First-principles data

When RbLiS (P63/mmc) (on the lattice of KLiS) is calculated with PET-OMAD-S+D3(BJ) (machine-learned potential), the polycrystalline shear modulus in the Voigt-Reuss-Hill approximation is 25.07 GPa, the Young's modulus (Voigt–Reuss–Hill average) is 63.87 GPa, the elastic constant C11 is 79.04 GPa, the elastic constant C12 is 29.56 GPa, the elastic constant C13 is 37.36 GPa and the elastic constant C33 is 59.14 GPa.

When Cd₃Mg₃S₄Se₂ (No. 156) is calculated with PET-OMAD-S (machine-learned potential), the polycrystalline shear modulus in the Voigt-Reuss-Hill approximation is 15.78 GPa, the Young's modulus (Voigt–Reuss–Hill average) is 43.16 GPa, the elastic constant C11 is 76.88 GPa, the elastic constant C12 is 47.48 GPa, the elastic constant C13 is 38.60 GPa and the elastic constant C33 is 85.58 GPa.

When CdZn3Se2Te2 (Pm) is calculated with PET-OMAD-S (machine-learned potential), the polycrystalline shear modulus in the Voigt-Reuss-Hill approximation is 21.42 GPa and the Young's modulus (Voigt–Reuss–Hill average) is 56.44 GPa.

When YScInN3 (P3m1) is calculated with PBE, the polycrystalline shear modulus in the Voigt-Reuss-Hill approximation is 95.92 GPa, the Young's modulus (Voigt–Reuss–Hill average) is 242.1 GPa, the elastic constant C11 is 328.3 GPa, the elastic constant C12 is 102.7 GPa and the elastic constant C13 is 85.04 GPa.

We ran PET-OMat-S (machine-learned potential) on TiNb₃Co₈ (No. 115) and found that its polycrystalline shear modulus in the Voigt-Reuss-Hill approximation is 108.7 GPa, its Young's modulus (Voigt–Reuss–Hill average) is 276.1 GPa, its elastic constant C11 is 352.6 GPa, its elastic constant C12 is 107.2 GPa, its elastic constant C13 is 139.9 GPa and its elastic constant C33 is 319.3 GPa.

When ZrSi (No. 225) is calculated with PET-OMat-S (machine-learned potential), the polycrystalline shear modulus in the Voigt-Reuss-Hill approximation is 41.52 GPa, the Young's modulus (Voigt–Reuss–Hill average) is 110.6 GPa, the elastic constant C11 is 265.1 GPa, the elastic constant C12 is 31.69 GPa and the elastic constant C44 is 17.17 GPa.

When Ga₅AlAs₆ (No. 8) is calculated with GFN1-xTB (tight binding), the polycrystalline shear modulus in the Voigt-Reuss-Hill approximation is 29.20 GPa, the Young's modulus (Voigt–Reuss–Hill average) is 74.13 GPa, the Poisson's ratio (Voigt–Reuss–Hill average) is 0.270, the Vickers hardness (empirical model) is 4.408 GPa, the polycrystalline longitudinal sound velocity is 4.376 km s⁻¹ and the transverse wave speed c_T in a polycrystalline solid is 2.458 km s⁻¹.

When AlVN₂H (No. 187) is calculated with PET-OMat-S (machine-learned potential), the polycrystalline shear modulus in the Voigt-Reuss-Hill approximation is 76.48 GPa, the Young's modulus (Voigt–Reuss–Hill average) is 202.2 GPa, the elastic constant C11 is 288.2 GPa, the elastic constant C12 is 141.1 GPa, the elastic constant C13 is 60.42 GPa and the elastic constant C33 is 656.4 GPa.

We ran PET-OMat-S (machine-learned potential) on TaNb₄N₅ (No. 187) and found that its polycrystalline shear modulus in the Voigt-Reuss-Hill approximation is 213.4 GPa, its Young's modulus (Voigt–Reuss–Hill average) is 524.4 GPa, its elastic constant C11 is 589.1 GPa, its elastic constant C12 is 184.6 GPa, its elastic constant C13 is 151.8 GPa and its elastic constant C33 is 755.8 GPa.

When Cd₄SSeTe₂ (No. 160) is calculated with PET-OMAD-S (machine-learned potential), the polycrystalline shear modulus in the Voigt-Reuss-Hill approximation is 15.00 GPa, the Young's modulus (Voigt–Reuss–Hill average) is 40.57 GPa, the elastic constant C11 is 69.62 GPa, the elastic constant C12 is 34.57 GPa, the elastic constant C13 is 31.63 GPa and the elastic constant C33 is 76.86 GPa.

When Mo₂Pt₂Cu (No. 107) is calculated with SevenNet-0 (machine-learned potential), the polycrystalline shear modulus in the Voigt-Reuss-Hill approximation is 55.25 GPa, the Young's modulus (Voigt–Reuss–Hill average) is 152.8 GPa, the elastic constant C11 is 309.1 GPa, the elastic constant C12 is 174.8 GPa, the elastic constant C13 is 187.6 GPa and the elastic constant C33 is 246.3 GPa.

When wurtzite GaP (No. 186) is calculated with WC, the polycrystalline shear modulus in the Voigt-Reuss-Hill approximation is 49.59 GPa, the Young's modulus (Voigt–Reuss–Hill average) is 125.0 GPa, the elastic constant C11 is 159.6 GPa, the elastic constant C12 is 57.90 GPa and the elastic constant C13 is 40.79 GPa. In the lab, GaP (F-43m) shows a shear modulus of 56.5 GPa. In the lab, GaP (zincblende, F-43m) shows a Young's modulus of 142.9 GPa (isotropic polycrystal average).

When Ni₃Au (No. 44) is calculated with EAM (force field), the polycrystalline shear modulus in the Voigt-Reuss-Hill approximation is 45.40 GPa, the Young's modulus (Voigt–Reuss–Hill average) is 122.9 GPa, the Poisson's ratio (Voigt–Reuss–Hill average) is 0.353, the polycrystalline longitudinal sound velocity is 4.026 km s⁻¹, the transverse wave speed c_T in a polycrystalline solid is 1.917 km s⁻¹ and the Debye temperature from elastic constants is 276.4 K.

We ran GFN1-xTB (tight binding) on B3 BeTe and found that its polycrystalline shear modulus in the Voigt-Reuss-Hill approximation is 59.27 GPa, its Young's modulus (Voigt–Reuss–Hill average) is 145.2 GPa and its total energy per atom referenced to the wurtzite (B4) structure is -5.81 meV/atom.

When Sc3AlN4 (P3m1) (on the lattice of In3AlN4) is calculated with MACE-MPA-0 (machine-learned potential), the polycrystalline shear modulus in the Voigt-Reuss-Hill approximation is 47.51 GPa, the Young's modulus (Voigt–Reuss–Hill average) is 121.8 GPa, the elastic constant C11 is 175.3 GPa, the elastic constant C12 is 66.89 GPa, the elastic constant C13 is 60.96 GPa and the elastic constant C33 is 121.9 GPa.

When ZnTe (No. 180) is calculated with r²SCAN, the polycrystalline shear modulus in the Voigt-Reuss-Hill approximation is 30.31 GPa, the Young's modulus (Voigt–Reuss–Hill average) is 76.67 GPa, the Poisson's ratio (Voigt–Reuss–Hill average) is 0.265, the polycrystalline longitudinal sound velocity is 3.915 km s⁻¹, the transverse wave speed c_T in a polycrystalline solid is 2.214 km s⁻¹ and the Debye temperature from elastic constants is 247.7 K. When ZnTe (F-43m) is measured, the shear modulus is 23.4 GPa, the Young's modulus is 61.1 GPa, the Poisson's ratio is 0.3 (isotropic average of measured elastic constants), the longitudinal speed of sound is 3.8 km/s (298 K) and the Debye temperature is 223.2 K (0 K value from elastic constants).

We ran MACE-MPA-0 (machine-learned potential) on NaLi2CuO2 (I4mm) and found that its polycrystalline shear modulus in the Voigt-Reuss-Hill approximation is 28.51 GPa, its Young's modulus (Voigt–Reuss–Hill average) is 73.80 GPa, its elastic constant C11 is 100.4 GPa, its elastic constant C12 is 21.92 GPa, its elastic constant C13 is 44.50 GPa and its elastic constant C33 is 128.2 GPa.

When Hf2ZrMoN4 (P3m1) is calculated with PET-OMat-S (machine-learned potential), the polycrystalline shear modulus in the Voigt-Reuss-Hill approximation is 120.3 GPa, the Young's modulus (Voigt–Reuss–Hill average) is 309.3 GPa, the elastic constant C11 is 377.5 GPa, the elastic constant C12 is 115.7 GPa, the elastic constant C13 is 185.0 GPa and the elastic constant C33 is 480.5 GPa.

We ran PBE+D3(BJ) on MgSiN₂ (No. 156) and found that its polycrystalline shear modulus in the Voigt-Reuss-Hill approximation is 84.18 GPa, its Young's modulus (Voigt–Reuss–Hill average) is 213.8 GPa, its elastic constant C11 is 294.7 GPa, its elastic constant C12 is 104.9 GPa and its elastic constant C13 is 66.46 GPa. In the lab, MgSiN2 (Pna21) shows a shear modulus of 113 GPa (powder) and a Young's modulus of 281 GPa (ceramic).

We ran PET-OMAD-S (machine-learned potential) on InNbC₂ (No. 186) and found that its polycrystalline shear modulus in the Voigt-Reuss-Hill approximation is 40.73 GPa, its Young's modulus (Voigt–Reuss–Hill average) is 111.6 GPa, its elastic constant C11 is 221.6 GPa, its elastic constant C12 is 139.6 GPa, its elastic constant C13 is 106.2 GPa and its elastic constant C33 is 169.4 GPa.

When Sr2TiNbO6 (P4/mmm) is calculated with SevenNet-0 (machine-learned potential), the polycrystalline shear modulus in the Voigt-Reuss-Hill approximation is 78.26 GPa, the Young's modulus (Voigt–Reuss–Hill average) is 202.3 GPa, the elastic constant C11 is 263.0 GPa, the elastic constant C12 is 123.8 GPa, the elastic constant C13 is 98.45 GPa and the elastic constant C33 is 295.9 GPa.

When zincblende MgO is calculated with PET-OMat-S (machine-learned potential), the polycrystalline shear modulus in the Voigt-Reuss-Hill approximation is 52.73 GPa, the Young's modulus (Voigt–Reuss–Hill average) is 137.0 GPa, the elastic constant C11 is 150.5 GPa, the elastic constant C12 is 94.89 GPa, the elastic constant C44 is 80.77 GPa and the Poisson's ratio (Voigt–Reuss–Hill average) is 0.299. Experimentally, MgO (Fm-3m) has a shear modulus of 130.8 GPa, a Young's modulus of 310 GPa (ceramic, 298 K) and a Poisson's ratio of 0.18 (295 K, Voigt-Reuss-Hill average of measured elastic constants).

We ran MACE-MPA-0 (machine-learned potential) on Ge₃C (No. 115) (remark: doubtful: it relaxed to a cell whose proportions differ from the given one's by over 8%) and found that its polycrystalline shear modulus in the Voigt-Reuss-Hill approximation is 37.44 GPa, its Young's modulus (Voigt–Reuss–Hill average) is 102.6 GPa, its elastic constant C11 is 173.4 GPa, its elastic constant C12 is 94.75 GPa, its elastic constant C13 is 116.1 GPa and its elastic constant C33 is 195.8 GPa.

We ran PET-OMat-S (machine-learned potential) on Li₂IrO₃ (No. 12) and found that its polycrystalline shear modulus in the Voigt-Reuss-Hill approximation is 19.89 GPa, its Young's modulus (Voigt–Reuss–Hill average) is 51.99 GPa, its Poisson's ratio (Voigt–Reuss–Hill average) is 0.307, its polycrystalline longitudinal sound velocity is 3.666 km s⁻¹, its transverse wave speed c_T in a polycrystalline solid is 1.934 km s⁻¹ and its Debye temperature from elastic constants is 272.2 K.